crystal & space group & case & functional & calculated E_gap [eV] & observed \\
\hline
Al8NiTa2Ti & Fmmm & - & SOGGA & 0.00 & - \\
Ir8Ru & - & slab model of the (110) surface, film thickness ~12 Å, {100}-oriented with respect to the parent cubic axes, Ni in place of the outermost Ir & PBEsol & 0.00 & - \\
Bi4SeS3Cl4 & Pm & - & vdW-DF-C09 & 1.57 & - \\
HfSn2SiO6 & R3 & - & rVV10 & 2.07 & - \\
(11-20)-oriented TiGe2 surface & P6222 & thickness t = 10.6 Å & HSE06 & 0.00 & bulk TiGe2 (Fddd): band gap 0 eV (metallic, no gap) \\
Ti6PtGe2 & P-62m & (10-10) surface, 12.4 Å film & PBEsol & 0.00 & - \\
scheelite NbLaO4 & - & - & HSE06 & 5.88 & NbLaO4 (monoclinic fergusonite, C2/c): band gap 4.35 eV (powder, UV-vis diffuse reflectance) \\
(100)-oriented ordered Ga0.6Al0.4Sb surface & C2 & thickness t = 9.7 Å & SOGGA & 0.60 & Ga0.6Al0.4Sb (alloy, F-43m): band gap 1.16 eV (300 K, cast ingot, p-type 8.6e17 to 2.8e18 cm-3, optical) \\
(110)-oriented InAgAu surface & I4mm & thickness t = 7.6 Å & HSE06 & 0.00 & - \\
(101)-oriented MnK2Cl4Br2 surface & I4/mmm & thickness t = 17.0 Å & HISS & 1.69 & - \\
(100)-oriented Ag3CsSe2 surface & C2/m & thickness t = 22.8 Å & sX-LDA & 0.72 & - \\
MoV10 & C2/m & - & HISS & 0.00 & - \\
HgCu2SiTe3S & Cm & - & M08-HX & 3.31 & - \\
(010)-oriented CuPbF4 surface & C2/m & thickness t = 11.5 Å & HSE06 & 3.17 & - \\
Mo2NbSe4Te2 & Cm & freestanding sheet, layer count 2 & rVV10 & 0.00 & - \\
(110)-oriented GaIn2Te3 surface & I4/mmm & thickness t = 9.1 Å & LDA & 0.00 & - \\